SrCoF6 (R-3m), +1.5% uniaxial strain along [1-100] by r2SCAN (remark: without LO-TO splitting) => highest optical phonon frequency at Γ 583 cm-1
hexagonal Hf$_2$CSb (P6$_3$/mmc, #194) by HSE06 (remark: without LO-TO splitting) => highest optical phonon frequency at Γ 574 cm-1
YRu2GeSi (I4mm), +2% biaxial strain in the (001) plane by PET-OMat-S (machine-learned potential) (remark: without LO-TO splitting) => highest optical phonon frequency at Γ 372 cm-1
TiNiZnIn (F-43m) by r2SCAN (remark: without LO-TO splitting) => highest optical phonon frequency at Γ 226 cm-1
L12-ordered Au$_3$Cu, -1% (110) biaxial strain by r2SCAN (remark: without LO-TO splitting) => highest optical phonon frequency at Γ 163 cm-1
monoclinic Ga$_2$AlSbAs$_2$ (Cm, #8) by PET-OMAD-S (machine-learned potential) (remark: without LO-TO splitting) => highest optical phonon frequency at Γ 343 cm-1
MgSO4 (I41/amd) by PBEsol (remark: without LO-TO splitting) => highest optical phonon frequency at Γ 1130 cm-1; vs measured: MgSO4 (Pnma): highest zone-centre phonon = 1256 cm⁻¹ (powder, Raman spectroscopy)
tetragonal Zn$_2$SnPbSb$_4$ (I-4, #82) by r2SCAN (remark: without LO-TO splitting) => highest optical phonon frequency at Γ 198 cm-1
Ag2CdSnSTe3 (Cm) by PBEsol (remark: without LO-TO splitting) => highest optical phonon frequency at Γ 287 cm-1
tetragonal CsAgCaTe$_2$ (I-4m2, #119) by PBEsol (remark: without LO-TO splitting) => highest optical phonon frequency at Γ 219 cm-1
Li5Cu (P4/mmm) by r2SCAN (remark: without LO-TO splitting) => highest optical phonon frequency at Γ 342 cm-1
rhombohedral In$_3$Al$_2$P$_3$As$_2$ (R3m, #160), at 3 gigapascals by PBEsol (remark: without LO-TO splitting) => highest optical phonon frequency at Γ 450 cm-1
monoclinic palladium diselenide (P2$_1$/c, #14), +2% (001) biaxial strain, out-of-plane dimension fixed by optB88-vdW (remark: without LO-TO splitting) => highest optical phonon frequency at Γ 230 cm-1; vs measured: unstrained PdSe2 (orthorhombic puckered pentagonal layered, Pbca): highest zone-centre phonon = 271.5 cm⁻¹ (300 K, Raman)
rhombohedral bismuth (R-3m, #166), +1.5% strain applied along the [1-100] axis by LDA (remark: without LO-TO splitting) => highest optical phonon frequency at Γ 96 cm-1; vs measured: unstrained Bi (rhombohedral (A7), R-3m): highest zone-centre phonon = 98 cm⁻¹ (Raman)
monoclinic Rb$_2$ZrCl$_2$I$_4$ (C2/m, #12), +1.5% (001) biaxial strain, out-of-plane dimension fixed by HSE06 (remark: without LO-TO splitting) => highest optical phonon frequency at Γ 306 cm-1
tetragonal NbAg$_4$ (I4/m, #87), -3% (001) biaxial strain, out-of-plane dimension fixed by HSE06 (remark: without LO-TO splitting) => highest optical phonon frequency at Γ 206 cm-1